Calculated properties

Within HSE06 with spin-orbit coupling, YBiO3 [R3c] is found to have a single-axis share of the spin texture at the conduction band minimum in HSE06 of 97 %, a HSE06 spin-splitting energy ΔE at the CBM of 314 meV, a HSE06 band-gap energy (SOC included) of 3.85 eV, a HSE06 spin splitting at the valence band maximum of 0.000 meV, a linear spin-splitting coefficient at the conduction band minimum (HSE06) of 1.22 eV Å and an overall weight of one spin axis in the CB-edge spin texture with the HSE06 hybrid functional of 97 %. As measured, YBiO3 (defective fluorite-type cubic, Fm-3m) has a smallest direct gap of 3.6 eV (film, spectroscopic ellipsometry and optical transmission).

Within HSE06 with spin-orbit coupling, CsPbF3 [Ima2, orthorhombic] is found to have a single-axis share of the spin texture at the conduction band minimum in HSE06 of 88 %, a HSE06 spin-splitting energy ΔE at the CBM of 58 meV, a HSE06 band-gap energy (SOC included) of 4.68 eV, a HSE06 spin splitting at the valence band maximum of 34 meV, a linear spin-splitting coefficient at the conduction band minimum (HSE06) of 0.50 eV Å and an overall weight of one spin axis in the CB-edge spin texture with the HSE06 hybrid functional of 75 %.

PbC2N2H7I2Br [P1, triclinic] was studied in HSE06 with spin-orbit coupling, where its single-axis share of the spin texture at the conduction band minimum in HSE06 equals 60 %, its HSE06 spin-splitting energy ΔE at the CBM equals 141 meV, its CBM split-off energy calculated with HSE06 equals 1.571 eV, its HSE06 band-gap energy (SOC included) equals 1.17 eV, its uniaxial share of the spin texture around the valence band maximum, calculated with HSE06 equals 56 % and its HSE06 spin splitting at the valence band maximum equals 18 meV.

Within HSE06 with spin-orbit coupling, SbAsTe2S [R3m, rhombohedral] is found to have a single-axis share of the spin texture at the conduction band minimum in HSE06 of 50 %, a HSE06 spin-splitting energy ΔE at the CBM of 234 meV, a HSE06 band-gap energy (SOC included) of 0.35 eV, a uniaxial share of the spin texture around the valence band maximum, calculated with HSE06 of 50 %, a HSE06 spin splitting at the valence band maximum of 156 meV and a VBM k-linear spin-splitting strength (HSE06+SOC) of 2.41 eV Å.